Computed values

Within r²SCAN+rVV10, ordered GaSb₀.₅As₀.₅ in Pmn2₁ is found to have a ΔHf of -0.29 eV atom⁻¹.

When Si3N4 (P63/m) is measured, the formation enthalpy is -828 kJ/mol (powder, 298.15 K, fluorine combustion calorimetry). Within vdW-DF-cx, β-silicon nitride (relaxed from P63/m) (remark: doubtful: it includes the strain energy of another functional's geometry) is found to have a ΔHf of -1.35 eV atom⁻¹.

InYN₂ in I4₁/amd was studied in PBEsol, where its ΔHf equals -0.87 eV atom⁻¹.

Within PBEsol, AgLi₄F₅ in C2/m is found to have a ΔHf of -2.51 eV atom⁻¹.